{"compound": "KNaH4N2", "space_group": "Pm", "method": "DFT (LDA)", "lowest Γ-point phonon frequency excluding acoustic modes (imaginary reported as negative) [cm⁻¹]": -74.15, "average ε∞": 2.995, "static refractive index n(0) averaged over directions": 1.731}
{"compound": "ScLuY2O6", "space_group": "I-42m", "method": "DFT (PBE)", "remark": "doubtful: it includes the strain energy of another functional's geometry", "enthalpy of formation [eV/atom]": -2.9}
{"compound": "Ru3VZr2Si3", "space_group": "Amm2", "system": "ε_[100] = -3%, uniaxial", "method": "DFT (PBEsol)", "volume [Å^3/atom]": 15}
{"compound": "Ni6AuHg", "space_group": "P-6m2", "method": "DFT (PBEsol)", "net magnetic moment μ [μB/atom]": 0.3}
{"compound": "Mn2As", "space_group": "P4/nmm", "system": "alternating spin-up and spin-down (110) planes", "method": "DFT (PBE)", "remark": "doubtful: it includes the strain energy of another functional's geometry", "energy referenced to the solution from a ferromagnetic initial guess [meV per Mn atom]": -53.79}
{"compound": "Hf2MoTi", "space_group": "Fm-3m", "method": "revPBE", "net magnetic moment μ [μB/atom]": 0.0}
{"compound": "HfAl2MgO6", "space_group": "Pmma", "system": "Pmma configuration, 33% heteroatomic pairs", "method": "DFT (PBEsol)", "remark": "doubtful: it includes the strain energy of another functional's geometry", "total energy with respect to the Imm2-ordered phase [meV/atom]": 37.05}
{"compound": "Na2LiF3", "space_group": "P-3m1", "system": "-2% biaxial strain in the (0001) plane", "method": "PBEsol+D3(BJ)", "remark": "without LO-TO splitting", "highest phonon wavenumber at q = 0 (without LO–TO splitting) [cm⁻¹]": 546}
{"compound": "B2 YIr", "space_group": "Pm-3m", "method": "DFT (r2SCAN)", "volume [Å^3/atom]": 20, "experiment": "volume 19.65 Å³/atom (diffraction)"}
{"compound": "CrNbGe", "space_group": "P-62m", "system": "ε_[0001] = +1.5%, uniaxial", "method": "TPSS", "electronic DOS in a window of about ±0.2 eV centered on the Fermi energy [states/eV per atom]": 0.586}
{"compound": "AlGa2ScS6", "space_group": "R3", "method": "DFT (PBEsol)", "elastic stiffness coefficient c13 [GPa]": 60.16, "elastic stiffness coefficient c33 [GPa]": 145.9, "elastic stiffness coefficient c44 [GPa]": 27.93, "ν_VRH": 0.353, "polycrystalline longitudinal sound velocity [km/s]": 6.035, "S-wave velocity of the polycrystalline material [km/s]": 2.878}
{"compound": "PbCdTe2", "space_group": "Cm", "method": "DFT (PBEsol)", "enthalpy of formation [eV/atom]": -0.2}
{"compound": "WSSe", "space_group": "P-6m2", "method": "DFT (LDA)", "volume [Å^3/atom]": 18}
{"compound": "Al5P2As3", "space_group": "R3m", "method": "r2SCAN+D3(BJ)", "remark": "doubtful: it includes the strain energy of another functional's geometry", "enthalpy of formation [eV/atom]": -0.6}
{"compound": "Ni3RuSi8", "space_group": "C2/m", "method": "DFT (PBE)", "volume [Å^3/atom]": 14}
{"compound": "B1 LaAs", "method": "vdW-DF-cx", "remark": "doubtful", "electronic DOS in a window of about ±0.2 eV centered on the Fermi energy [states/eV per atom]": 0.111}
{"compound": "SnSi7C8", "space_group": "R3m", "system": "+2.25% shear strain between [11-20] and [1-100]", "method": "PET-MAD-S 1.6 (machine-learned potential)", "energy relative to the unstrained structure [meV/atom]": 2.907, "shearing stress [GPa]": 3.813}
{"compound": "NiPbAsO4", "space_group": "P-1", "method": "PBE+U", "volume [Å^3/atom]": 18}
{"compound": "SnSi2C3", "space_group": "P3m1", "method": "DFT (PBEsol)", "reciprocal of the direction-averaged inverse hole effective mass [m0]": 0.488, "Voigt–Reuss–Hill shear modulus [GPa]": 133.7, "Young's modulus (Voigt–Reuss–Hill average) [GPa]": 323.1, "elastic stiffness coefficient c11 [GPa]": 383.1, "elastic stiffness coefficient c12 [GPa]": 91.96}
{"compound": "BaCsI3", "space_group": "Pnma", "system": "under uniaxial strain of -2.25% in the [001] direction, other dimensions fixed", "method": "DFT (PBEsol)", "average electron effective mass [m0]": 0.88}
{"compound": "cubic perovskite ZrSrO3", "method": "DFT (PBEsol)", "enthalpy of formation [eV/atom]": -3.3, "experiment": "ZrSrO3 (Pnma): formation enthalpy -1767.3 kJ/mol (298 K)"}
{"compound": "RhCo", "space_group": "P-6m2", "system": "+2.4% biaxial strain in the (10-10) plane", "method": "vdW-DF", "volume [Å^3/atom]": 14}
{"compound": "InNi2Sb", "space_group": "Immm", "method": "PET-OMat-S (machine-learned potential)", "Voigt–Reuss–Hill shear modulus [GPa]": 4.94, "Young's modulus (Voigt–Reuss–Hill average) [GPa]": 14.59, "ν_VRH": 0.477, "polycrystalline longitudinal sound velocity [km/s]": 3.508, "S-wave velocity of the polycrystalline material [km/s]": 0.741, "θD from the mean sound velocity [K]": 99.37}
{"compound": "PbSnGe2", "space_group": "Pmn2_1", "system": "biaxially strained by -3% in the (001) plane", "method": "PET-OMat-S (machine-learned potential)", "volume [Å^3/atom]": 31}
{"compound": "In2GaAlAs4", "space_group": "R3m", "system": "on the lattice of In2GaAlP4", "method": "DFT (PBE)", "reciprocal of the direction-averaged inverse hole effective mass [m0]": 0.098}
{"compound": "InBSb2", "space_group": "R3m", "method": "revPBE", "electronic DOS in a window of about ±0.2 eV centered on the Fermi energy [states/eV per atom]": 0.207, "Fermi velocity averaged over the Fermi surface [10⁵ m/s]": 4.498}
{"compound": "CaSc2ZrO6", "space_group": "P21/c", "method": "DFT (PBEsol)", "length of lattice vector a [Å]": 8.887, "unit cell dimension b [Å]": 5.141, "unit-cell edge length c [Å]": 5.507, "crystal density [g/cm^3]": 4.189, "mean distance to the closest neighbouring atom [Å]": 2.056, "conventional unit-cell parameter β [degrees]": 91.69}
{"compound": "NbHf2TiSi4", "space_group": "Pmmm", "system": "[010], [001] shear strain component = +1.2%", "method": "DFT (PBEsol)", "mean distance to the closest neighbouring atom [Å]": 2.619, "min. Ti–1NN distance [Å]": 2.578, "longest Ti bond length in the first coordination shell [Å]": 2.578}
{"compound": "Zr2LaKO6", "space_group": "I-42m", "system": "+2.4% (001) biaxial strain, out-of-plane dimension fixed", "method": "HSE06@PBE", "computed band gap Eg [eV]": 5.4}
{"compound": "Pt2Ni2GeSi3", "space_group": "Pm", "system": "under an applied pressure of 10 GPa", "method": "PET-MAD-S 1.6 (machine-learned potential)", "volume [Å^3/atom]": 13}
{"compound": "Al6NbTa", "space_group": "C2/m", "method": "DFT (PBEsol)", "electronic DOS in a window of about ±0.4 eV centered on the Fermi energy [states/eV per atom]": 0.166}
{"compound": "MoW2S3Se3", "system": "2D sheet, +1.2% in-plane uniaxial strain perpendicular to the shortest lattice vector", "method": "DFT (PBE)", "remark": "doubtful", "electron affinity [eV]": 3.6}